DFT results

formula, symmetry, case, experimental value, method, remark, result
ordered CdSe0.25S0.75, P-43m, -, -, Stillinger-Weber (force field), -, volume per atom 25.5 Å3/atom
fluorite-type nickel disilicide, -, -, formation enthalpy -87 kJ/mol, vdW-DF2, doubtful: it includes the strain energy of another functional's geometry, ΔEf 0.05 eV atom⁻¹
24R-silicon carbide, -, "indium atom occupying a silicon lattice site (In_Si) (site 6 of 8), 12.5% In substitution", -, LDA, -, lattice parameter along the a axis 3.095 Å; unit cell dimension c 62.47 Å; average distance from the impurity site to the 4 nearest atoms 2.155 Å; ΔV_atom/V_atom 5.699 %
ordered GaSe0.25S0.75, Cm, -, -, r2SCAN+rVV10, doubtful: it includes the strain energy of another functional's geometry, ΔEf -0.77 eV atom⁻¹
FeNiB2 (iron nickel boride), P21/m, "(010) facet, 7.5 Å thin film", -, PBE, doubtful, surface energy σ 2.94 J/m2
NbVCO, R3m, "(11-20) facet, 6.1 Å thin film", -, PBEsol, -, electronic DOS in a window of about ±0.2 eV centered on the Fermi energy 0.606 states/eV per atom
AlGaO3 (aluminum gallium oxide), R32, -, -, PBEsol, -, ΔEf -2.51 eV atom⁻¹
β-tungsten disilicide, -, "neutral vacant silicon site (Va_Si), 27-atom simulation cell", -, PBEsol, -, average outward displacement of the defect's nearest neighbors -0.042 Å; largest host-atom relaxation distance 0.192 Å
beta-tin-type indium antimonide, -, -, InSb (F-43m): volume 34.12 Å³/atom (diffraction), MACE-MPA-0 (machine-learned potential), -, volume per atom 28.2 Å3/atom
PtPdGeSi, Pmn21, -, -, PBEsol, -, lattice parameter along the a axis 3.570 Å; unit-cell edge length b 5.696 Å; unit cell dimension c 6.063 Å; density ρ 10.84 g cm⁻³; average nearest-neighbor distance ⟨dNN⟩ 2.451 Å; minimum interatomic distance 2.421 Å
AlInGa2S6, R3, -, -, PBEsol, -, longitudinal wave speed cL in a polycrystal 5.797 km/s; transverse sound velocity vt of the polycrystalline aggregate 2.878 km/s; elastic Debye temperature θD 361.7 K
LiFeN, P63mc, "(11-20) surface, 8.8 Å film", -, PBEsol, doubtful, surface energy σ 1.68 J/m2
Mg3Cd3S3Te2Se, P31m, -, -, SevenNet-l3i5 (machine-learned potential), -, volume per atom 28.7 Å3/atom
brucite MgH2O2, P-3m1, "sheet, 2 layers", -, PBE+D3(BJ), -, energy of cleavage 0.62 J/m2
KMgScN2, P-4m2, -, -, HSE06, -, calculated widest band gap in the vicinity of the Fermi level 2.498 eV; calculated gap between the highest occupied and lowest unoccupied levels 2.498 eV
GeSi3O8, Immm, "(001) surface, 9.1 Å film", -, LDA, -, ionization potential 7.79 eV
Ti2Te2P, R-3m, "ultrathin sheet, layer count 1", -, r2SCAN+D3(BJ), -, ΔEf -0.99 eV atom⁻¹
reidite (zirconium silicate), I41/a, -, volume 9.81 Å³/atom (diffraction), PBE, -, volume per atom 10.1 Å3/atom
BaSr2MgGe2O8, P-3m1, "fluorine atom occupying an oxygen lattice site (F_O) (2-fold site), site fraction 1/16", -, r2SCAN+rVV10, doubtful, total spin magnetic moment of the cell 1 μ_B; max. atomic spin moment ms 0.121 μ_B
4H-tin diselenide, P63mc, "ultrathin sheet, layer count 2", SnSe2 (P-3m1): electron affinity 5.18 eV (n-type), HSE06@PBE, -, electron affinity χ 5.14 eV
ordered Cd0.5Zn0.5S, R3m, "(11-20) facet, 5.9 Å thin film", -, r2SCAN, -, surface energy σ 0.48 J/m2
Sc2GaN3, P-1, "Ti substituting for Sc (site 3 of 3), 1 in 8", -, PBE, -, substitution energy 0.70 eV
WVS2Se2, P3m1, "Sb substituting for W, 1 in 4", -, optB88-vdW, -, electronic DOS in a window of about ±0.4 eV centered on the Fermi energy 0.483 states/eV per atom; electron spin polarization in an energy window around EF -15.31 %; total spin magnetic moment of the cell 2.494 μ_B; max. atomic spin moment ms 0.663 μ_B
Y2Re4SiGeC2, Amm2, -, -, PBEsol, doubtful: the cell and its end members may not have kept one structure, alloy formation enthalpy from the Cmcm parent compounds YRe2SiC and YRe2GeC -0.687 meV atom⁻¹
intermetallic Co3Fe, Pm-3m, "(111) facet, 6.0 Å thin film", -, PBE, -, magnetic moment 1.87 μ_B/atom
CoNiSi4 (cobalt nickel silicide), R-3m, "neutral antisite nickel on the silicon sublattice (Ni_Si) (10-fold site), 24-atom simulation cell", -, PBEsol, -, electronic DOS in a window of about ±0.4 eV centered on the Fermi energy 0.351 states/eV per atom
cupric oxide, P63mc, "gallium atom occupying a copper lattice site (Ga_Cu), 5.56% Ga substitution", -, LDA, -, electronic DOS in a window of about ±0.4 eV centered on the Fermi energy 0.946 states/eV per atom
CuPt-ordered In0.5Ga0.5As, R3m, "neutral antisite indium on the arsenic sublattice (In_As) (next to 1 Ga and 3 In), 28 atoms per supercell, pure elements as reference", -, r2SCAN, doubtful: it includes the strain energy of another functional's geometry, energy of formation 2.78 eV
Cd4SSeTe2, Cm, "(010) surface, 6.6 Å film", -, PBEsol, -, ionization potential 5.47 eV
NiCo2SiGe, P3m1, "(11-20) facet, 7.6 Å thin film", -, PBE, doubtful: it includes the strain energy of another functional's geometry, surface energy σ 1.68 J/m2
GaB2N3, Imm2, "oxygen atom occupying a nitrogen lattice site (O_N) (3-fold site), site fraction 1/15", -, PBEsol, -, substitution energy 0.57 eV
Ta2W2GeSi7, Cm, -, -, PBE, doubtful: it includes the strain energy of another functional's geometry, ΔEf -0.32 eV atom⁻¹